At the GGA-PBEsol level, tetragonal NaKSeO4 in I-4 shows a bulk modulus B0 of 24 GPa.

At the MACE-MPA-0 (machine-learned potential) level, orthorhombic ScZrIr2 in Cmmm (remark: doubtful: it relaxed to a cell whose proportions differ from the given one's by over 8%) shows a V/N of 17.6 A^3/atom.

At the Vashishta (force field) level, zinc-blende InP in F-43m (+5.4% shear strain between [001] and [110]) shows an energy relative to the unstrained structure of 8.470 meV per atom and a stress in shear of 1.977 GPa.

At the PBEsol+DMFT level, tetragonal NbNi2Ga in P4/mmm shows a largest long-lived d-shell local moment in the paramagnetic state of 0.118 Bohr magnetons, a largest equal-time local magnetic moment of any d shell of 1.738 Bohr magnetons and a m*/m_band of 1.263.

At the GGA-PBEsol level, NiAg2Si in I4/mmm shows a lowest zone-center optical phonon frequency (negative if imaginary) of -33.24 cm-1.

At the r²SCAN level, monoclinic CuSn2 in C2/m shows a density of states N(E) averaged over approximately EF ± 0.2 eV of 0.351 states/eV per atom.

At the HSE level, tetragonal LaScS2 in P4/mmm shows a Debye temperature ΘD from the average sound velocity of 345.8 K.

At the GGA-PBEsol level, rhombohedral K2InTlI6 in R3 shows a calculated lowest direct bandgap of 1.522 eV.

At the PBEsol0 level, orthorhombic BaLaCuSe3 in Cmcm (at the lattice parameters of BaYCuSe3) shows a calculated lowest direct bandgap of 2.700 eV.

At the GGA-PBEsol level, trigonal SrCa2Se3 in P-3m1 shows a bulk modulus B0 of 50 GPa.

At the r²SCAN level, orthorhombic VW in Amm2 (at the lattice parameters of TiW) (remark: doubtful) shows a density of states N(E) averaged over approximately EF ± 0.2 eV of 1.093 states/eV per atom.

At the HSE level, trigonal CdZn2Se2Te in P3m1 shows a calculated electronic band gap of 0.74 eV.

According to PET-OMAD-S (machine-learned potential), orthorhombic AgInS2 in Pmn21 has a V/N of 24.2 A^3/atom. When AgInS2 (R-3m) is measured, the volume is 19.76 Å³/atom (diffraction).

According to PET-OMAD-S (machine-learned potential), rhombohedral Ca2PCl in R-3m has a formation enthalpy of -1.71 eV/atom.

At the revM06 level, tetragonal CuInSiS4 in I-4 shows a calculated lowest direct bandgap of 4.545 eV.

According to GGA-PBEsol, tetragonal CuAl in P4/mmm has a lowest zone-center optical phonon frequency (negative if imaginary) of 240.9 cm-1.

According to MACE-MPA-0 (machine-learned potential), Al6N2PAs3 in P3m1 has a formation enthalpy of -0.52 eV/atom.

At the r²SCAN level, InGeGaTe3 in P3m1 shows a ρ × λ parallel to the c axis of 27.53 10⁻¹⁶ Ω m².

According to rSCAN, cubic MgScZn2 in Fm-3m has a V/N of 17.4 A^3/atom.

According to rev-vdW-DF2, tetragonal PdNiGe in P4/nmm has a V/N of 13.9 A^3/atom.

At the MACE-MPA-0 (machine-learned potential) level, tetragonal Ti4IrRh in P4/mmm shows a bulk modulus B0 of 207 GPa.

At the r²SCAN level, orthorhombic K3AuO2 in Ibam shows a V/N of 20.4 A^3/atom.

At the DD-RSH-CAM+SOC level, monoclinic ordered Hf0.75Ti0.25O2 in C2/m (at the lattice parameters of Hf3ZrO8) shows a calculated lowest direct bandgap of 5.322 eV.

According to DFT-LDA, triclinic Sn3GeRuP4 in P1 (remark: doubtful: it includes the strain energy of another functional's geometry) has a ΔE_mix vs. P1 Ge4RuP4 and P1 Sn4RuP4 of 23.77 meV per atom.

At the GW (G0W0@r2SCAN) level, cubic SrPdF6 in Fm-3m (at the lattice parameters of CaPdF6) shows a calculated electronic band gap of 6.76 eV.

At the SCAN+rVV10 level, tetragonal TiGeO4 in I-4m2 ((001) biaxial strain, ε = -1%) shows an energy relative to the unstrained structure of 3.721 meV per atom and a mean in-plane stress (negative in compression) of -3.521 GPa.

According to MS-PBEl, hexagonal Ba3SrGa4Si4 in P-6m2 (-2.25% [0001] uniaxial strain) has a V/N of 25.9 A^3/atom.

At the r²SCAN level, monoclinic TaCoRh in C2/m ((001) biaxial strain, ε = -1%) shows a V/N of 13.6 A^3/atom.

At the r2SCAN+D3(BJ) level, orthorhombic ordered Cd0.25Zn0.75S in Amm2 shows a calculated lowest direct bandgap of 2.183 eV. Measurements on Cd0.25Zn0.75S (alloy, P63mc) find a band gap of 3.2 eV (film, optical absorption).

At the GGA-PBEsol level, tetragonal MgAu3 in I4/mmm shows a resistivity–mean free path product in the basal plane of 10.20 10⁻¹⁶ Ω m² and a ρ × λ parallel to the c axis of 8.474 10⁻¹⁶ Ω m².

At the r2SCAN+rVV10 level, tetragonal Ru2Al3 in I4/mmm shows a density of states N(E) averaged over approximately EF ± 0.2 eV of 0.249 states/eV per atom.

At the WC level, tetragonal CsZnTlCl4 in I4mm shows a formation enthalpy of -1.36 eV/atom.